{"formula": "Ba3Pb2MgO8", "sg": "Pm, no. 6", "xc": "DD-r2SCANH with spin-orbit coupling", "calculated band-gap energy [eV]": 3.29}
{"formula": "Ca7ZnZr12O32", "sg": "Cm", "case": "start: r²SCAN", "xc": "GW (G0W0@r2SCAN)", "calculated band-gap energy [eV]": 5.93}
{"formula": "Cu2Cr3TaS8", "sg": "R-3m", "xc": "HSE06", "calculated band-gap energy [eV]": 0.51}
{"formula": "CaBe2P2", "sg": "P-3m1, no. 164", "xc": "HSE06", "calculated band-gap energy [eV]": 1.38}
{"formula": "Cs2Bi2O5", "sg": "P1, no. 1", "xc": "HSE06", "calculated band-gap energy [eV]": 3.16}
{"formula": "Ba3Si4P6", "sg": "P21/m, no. 11", "xc": "DD-r2SCANH with spin-orbit coupling", "calculated band-gap energy [eV]": 1.21}
{"formula": "TiSnO4", "sg": "Cmmm, no. 65", "xc": "HSE06", "calculated band-gap energy [eV]": 3.43}
{"formula": "La2MoO6", "sg": "I41/acd, no. 142", "measured": "optical gap 3.65 eV (at an unstated temperature, by reflection spectroscopy, on a powder)", "xc": "HSE06", "calculated band-gap energy [eV]": 3.91}